crystal	symmetry	case	functional	remark	result	expt.
Cl1 N1 O6	C2/c	-	r2SCAN+D4	-	crystallographic density Dx 2.34 g/cm3; formation energy ΔEcp relative to the most competing phases 125 meV/atom	density = 2.2 g/cm³ (solid, single crystal)
Ag1 Lu1 Te2	P-3m1	-	DD-r2SCANH with spin-orbit coupling	-	smallest vertical gap relative to the band gap Eg, both from DD-r2SCANH 0.82 eV	-
Ca1 Co4 O5	Pbcn	-	r2SCAN+U	-	atomic volume 12.8 A^3/atom	-
Mn1 Nb1 O6 Ra2	I4/mmm	-	r2SCAN+U+rVV10	-	atomic volume 13.9 A^3/atom	-
Tb3NiAl5	P-62m	-	DFT (r2SCAN)	-	atomic volume 20.5 A^3/atom	-
Fe2 Na1 O4	I-4	-	r2SCAN+U	-	enthalpy of formation -1.46 eV/atom	-
KHCO3	P-1	-	DD-RSH-CAM	-	calculated E_gap 10.54 eV	-
ScVF6	Fm-3m	-	DFT (r2SCAN)	-	enthalpy of formation -3.76 eV/atom	-
Ag2 S4 Sn1 Zn1	I-42m	nonmagnetic calculation	DFT (r2SCAN)	-	enthalpy of formation -0.48 eV/atom	-
Al1 Cu1 Pt1	Pnma	-	DFT (r2SCAN)	-	shear modulus μ 56 GPa; Young's modulus 153 GPa	-
Ba11 O31 Ta4 V4	R-3m	-	DFT (r2SCAN)	-	enthalpy of formation -3.23 eV/atom	-
CsNaH2	Cmce	-	DFT (r2SCAN)	-	crystallographic density Dx 2.65 g/cm3; formation energy ΔEcp relative to the most competing phases 30 meV/atom; cohesive energy per atom 1.85 eV/atom	-
B4 C1 Li1 N3	Cmcm	-	DFT (r2SCAN)	-	compression modulus 117 GPa	-
As1 Li8 Sn1	R-3m	-	DFT (PBE)	-	calculated E_gap 0.00 eV	-
BaBe2N2	I4/mcm	-	DFT (r2SCAN)	-	magnetic moment 0.00 μ_B/atom	-
Er1 K1 O2	R-3m	-	DFT (r2SCAN)	-	enthalpy of formation -3.08 eV/atom	-
Cl4 Cr1 Na2	Ibam	-	r2SCAN+U	-	largest atomic magnetic moment 3.34 Bohr magnetons; Js 0.00 T; energy of the lowest non-ferromagnetic order relative to the ferromagnetic state -38 meV per magnetic atom	-
Ge1 In1 Sn1 Te1	R-3m	-	r2SCAN+rVV10	-	atomic volume 32.1 A^3/atom	-
PbFCl-type CaBrF	P4/nmm	-	rev-vdW-DF2	-	crystallographic density Dx 3.84 g/cm3; formation energy ΔEcp relative to the most competing phases -28 meV/atom	-
AgMnF4	I41md	-	DFT (PBE)	-	crystallographic density Dx 4.31 g/cm3; formation energy ΔEcp relative to the most competing phases 23 meV/atom; cohesive energy per atom 3.80 eV/atom	-
Al1 Ga1 Gd1	P63/mmc	-	DFT (r2SCAN)	-	enthalpy of formation -0.63 eV/atom	-
Ge2 O6 Si1	C2	-	DFT (r2SCAN)	-	magnetic moment 0.00 μ_B/atom	-
Co2 Mn2 Si4 Th3	Immm	-	DFT (r2SCAN)	-	crystallographic density Dx 8.43 g/cm3; cohesive energy per atom 5.41 eV/atom; total DOS at the Fermi energy 0.651 per eV per atom	-
LaGaO3	Imma	-	r2SCAN+rVV10	-	calculated E_gap 4.23 eV	LaGaO3 (orthorhombic perovskite, Pnma): band gap = 4.4 eV
B1 Cu1 S3	P21/c	-	DFT (r2SCAN)	-	crystallographic density Dx 3.21 g/cm3; formation energy ΔEcp relative to the most competing phases 84 meV/atom; cohesive energy per atom 4.10 eV/atom	-
CsVWCl7	P42/mmc	-	a test of r2SCAN+rVV10's magnetic order (no splitting calculated)	-	HSE06 mean altermagnetic band splitting 0.000 eV	-
Ba2GdNbO6 double perovskite	I4/m	-	DFT (r2SCAN)	the magnetic order is undecided	largest atomic magnetic moment 6.84 Bohr magnetons; Js 0.53 T; energy of the lowest non-ferromagnetic order relative to the ferromagnetic state 0.0 meV per magnetic atom	-
K2CrCl4F	P4/mmm	-	r2SCAN+U	-	largest atomic magnetic moment 2.47 Bohr magnetons; Js 0.00 T; energy of the lowest non-ferromagnetic order relative to the ferromagnetic state -13.3 meV per magnetic atom	-
Au1 La2	Pnma	-	r2SCAN+rVV10	-	magnetic moment 0.00 μ_B/atom	-
As1 Cl1 Cu2 O4	P21/m	-	DFT (r2SCAN)	the magnetic order is undecided	largest atomic magnetic moment 0.67 Bohr magnetons; Js 0.00 T	-
Na2RuNbO6	P21/c	-	DFT (r2SCAN)	-	magnetic moment 0.00 μ_B/atom	-
Ce1 Ge1 Ni2 P1	I4mm	-	the Hubbard-I limit (on PBEsol, with multiplets scaled to measurement)	-	valence state of the f-block ion (Hubbard-I limit) 3; valence-band-to-f charge-transfer energy in the Hubbard-I approximation 4.3 eV	-